## high-temperature trivanadium pentoxide in C2/c
LDA results
total magnetic moment per atom: 0.58 μB per atom

## Ca4Al2Mn2O11 in P4/mmm
HSEsol results
remark: not the ground state
total magnetic moment per atom: 0.32 μB per atom

## La5Co3Ga2 in I213
PBE results
total magnetic moment per atom: 0.00 μB per atom

## NbCrN2 in P4/mmm
LDA results
total magnetic moment per atom: 0.57 μB per atom

## Mn2FeNi in P4/mmm, -1.5% biaxial strain in the (100) plane
PBE results
total magnetic moment per atom: 1.82 μB per atom

## Mn6AlBSb in P-6, spins ferromagnetic
LDA results
total magnetic moment per atom: 1.04 μB per atom

## TiCrN2 in R-3m, at 1.5 GPa
PBEsol results
total magnetic moment per atom: 0.51 μB per atom

## CdMnSeTe in I-4m2
PBE results
remark: not the ground state
total magnetic moment per atom: 1.25 μB per atom

## L10 NiFe in P4/mmm, at 6 GPa
PBE results
total magnetic moment per atom: 1.60 μB per atom
measured: Fe0.5Ni0.5 (alloy, Fm-3m) at ambient pressure: saturation moment per atom 1.65 μB (magnetisation)

## LiNiSi4 in I4/mcm
PBE results
total magnetic moment per atom: 0.00 μB per atom

## KFeSe2 in C2/c, -1% biaxial strain in the (001) plane
r2SCAN results
total magnetic moment per atom: 0.00 μB per atom

## KNaVF6 in F-43m, +2% biaxial strain in the (001) plane, other dimensions held
rSCAN results
total magnetic moment per atom: 0.11 μB per atom

## CaCu5-type LaCo5
LDA results
total magnetic moment per atom: 1.19 μB per atom
measured: saturation moment per atom 1.22 μB

## BaSrCoNiO5 in Pmmm, at 4 GPa
LDA results
total magnetic moment per atom: 0.40 μB per atom

## Ca2NiSn2O7 in P-421m
PBE+U results
total magnetic moment per atom: 0.00 μB per atom

## HfVO4 in P21, +2% biaxial strain in the (010) plane
PBEsol results
total magnetic moment per atom: 0.17 μB per atom

## MnCoPt3Ni3 in P-4m2, -0.75% biaxial strain in the (001) plane
WC results
total magnetic moment per atom: 0.04 μB per atom

## LiFeF4 in I41/amd, at 7.5 GPa
r2SCANh results
remark: not the ground state
total magnetic moment per atom: 0.83 μB per atom

## copper dibromide, atomically thin sheet
LDA results
total magnetic moment per atom: 0.20 μB per atom

## Mo3ReS5Se3 in P3m1, +0.8% biaxial strain in the (0001) plane
LAK results
total magnetic moment per atom: 0.08 μB per atom

## lutetium nickelate in Pnma
PBE+U results
total magnetic moment per atom: 0.20 μB per atom

## CdNiSi2O6 in C2/c
PBE results
total magnetic moment per atom: 0.20 μB per atom

## TiAg in Pm-3m, on the lattice of LuAg
LDA results
total magnetic moment per atom: 0.58 μB per atom

## PdNi in P-3m1, -3% biaxial strain in the (0001) plane
r2SCAN results
total magnetic moment per atom: 0.50 μB per atom